Simulation summary

With rev-vdW-DF2, we obtain for HfSnS$_{3}$Se (space group Cm) (under biaxial strain of +2% in the (001) plane, other dimensions fixed) an energy relative to the unstrained cell of 5.873 meV/atom and a mean in-plane stress, positive in tension of 1.876 GPa.
With DFT (PBEsol), we obtain for Fe$_{7}$Mn (space group P-6m2) a volume of 9.9 Å³ per atom.
Calculations on RhIr$_{3}$O$_{8}$ (space group Cmmm) (+3.38% [001]/[010] shear strain) with MACE-MPA-0 (machine-learned potential) yield an energy relative to the unstrained cell of 3.740 meV/atom and a shear stress of 3.200 GPa.
With PW91, we obtain for Ga$_{6}$NP$_{5}$ (space group C222) (under biaxial strain of +2.4% in the (001) plane, other dimensions fixed) a mean electron effective mass of 0.07 electron masses.
Calculations on ordered Si$_{0.5}$Ge$_{2.5}$N$_{4}$ (space group Pm) with PET-MAD-S 1.6 (machine-learned potential) yield a volume of 12.0 Å³ per atom.
With DFT (LDA), we obtain for CdI2-type hafnium disulphide (under uniaxial strain of +2% in the [1-100] direction) a mean electron effective mass of 0.52 electron masses.
Calculations on Sr$_{2}$NbTiO$_{6}$ (space group P4/mmm) with DFT (PBE) yield a density of 5.330 g/cm³, a mean distance to the nearest neighbour of 2.146 Å, a lattice constant a of 4.004 Å, a lattice constant c of 8.005 Å and a mean distance from the Nb site to its 6 nearest neighbours of 2.006 Å.
With DFT (PBE), we obtain for PdCr$_{2}$RuP$_{4}$ (space group P-3m1) (biaxial ε$_{∥}$ = +1.2%, (0001) plane) a lattice constant a of 3.386 Å, a lattice constant c of 11.19 Å, a density of 6.507 g/cm³, a mean distance to the nearest neighbour of 2.368 Å, a shortest distance from P to its first shell of neighbours of 2.317 Å and a longest distance from P to its first shell of neighbours of 2.578 Å.
Calculations on AgAlSSe (space group R3m) (-3% biaxial strain in the (0001) plane) with PET-OMAD-S+D3(BJ) (machine-learned potential) (remark: without LO-TO splitting) yield a highest zone-center phonon frequency of 553 cm⁻¹.
With DFT (PBEsol), we obtain for Pb3SnS4 (space group P4/mmm) (+0.8% biaxial strain in the (110) plane) (remark: doubtful: the k-mesh, or the interpolation on it, may be too coarse) a mean distance to the nearest neighbour of 2.918 Å, a shortest distance from Pb to its first shell of neighbours of 2.925 Å and a longest distance from Pb to its first shell of neighbours of 3.020 Å.
Calculations on wurtzite ZnTe (space group P63mc) (+0.5% biaxial strain in the (0001) plane) with MACE-MPA-0+D3(BJ) (machine-learned potential) yield an energy relative to the unstrained cell of 0.462 meV/atom and a mean in-plane stress, positive in tension of 0.510 GPa.
Calculations on Ge$_{3}$HfO$_{8}$ (space group Immm) (ε = +1.5% along [010], all other strain components zero) with GLLB-SC yield a hole mass (harmonic mean over directions) of 1.514 m_e.
With PBE+D3(BJ), we obtain for ordered In$_{0.25}$Ga$_{0.75}$Se$_{0.75}$S$_{0.25}$ (space group P3m1) a bulk modulus of 30 GPa.
Calculations on zirconium nickel tin half-Heusler (biaxial ε$_{∥}$ = -1%, (001) plane) with PET-MAD-S 1.6 (machine-learned potential) (remark: without LO-TO splitting) yield a highest zone-center phonon frequency of 227 cm⁻¹.
With SCAN, we obtain for PdNiAuZn (space group P4$_{2}$22) (remark: doubtful: it includes the strain energy of another functional's geometry) a formation energy of -0.20 eV per atom.
Calculations on ordered In$_{0.6}$Al$_{0.4}$P$_{0.6}$As$_{0.4}$ (space group Cm) (biaxial ε$_{∥}$ = -0.75%, (001) plane) with DFT (PBEsol) yield a longest distance from Al to its first shell of neighbours of 2.449 Å and a strain normal to the (001) plane of 0.678 %.
Calculations on HfGe$_{2}$SiO$_{8}$ (space group Cmm2) with DFT (r2SCAN) yield a volume of 9.7 Å³ per atom.
With DFT (r2SCAN), we obtain for ordered CdS$_{0.4}$Se$_{0.2}$Te$_{0.4}$ (space group R3m) (remark: without LO-TO splitting) a highest zone-center phonon frequency of 283 cm⁻¹.
Calculations on wurtzite aluminum arsenide with GW (G0W0@PBEsol) yield a theoretical smallest direct gap of 2.532 eV. When AlAs (F-43m) is measured, the smallest direct gap is 3.13 eV (Gamma-Gamma).
Calculations on CdSnS$_{2}$ (space group R3m) with GW (G0W0@PBE) yield a theoretical smallest direct gap of 1.257 eV.
With PET-MAD-S 1.6 (machine-learned potential), we obtain for ferroelectric orthorhombic zirconium dioxide (biaxial ε$_{∥}$ = -1%, (001) plane) a volume of 11.2 Å³ per atom. Experimentally, unstrained ZrO2 (Pca21) has a volume of 11.28 Å³/atom (diffraction).
Calculations on Ga$_{3}$B$_{2}$P$_{3}$Sb$_{2}$ (space group R3m) (pressure: 2 GPa) with DFT (PBE) yield a lattice constant a of 3.775 Å, a lattice constant c of 47.40 Å, a density of 4.831 g/cm³, a mean distance to the nearest neighbour of 2.252 Å, a shortest distance from Sb to its first shell of neighbours of 2.280 Å and a longest distance from Sb to its first shell of neighbours of 2.638 Å.
Calculations on ScAlN2 (space group R-3m) with DFT (PBE) yield a density of 4.149 g/cm³, a mean distance to the nearest neighbour of 2.128 Å, a lattice constant a of 3.057 Å, a lattice constant c of 14.82 Å and a mean distance from the Al site to its 6 nearest neighbours of 2.100 Å.
Calculations on MoReS2Te2 (space group Imm2) with DFT (PBEsol) yield a density of states within about 0.4 eV of the Fermi level of 0.421 states/eV per atom.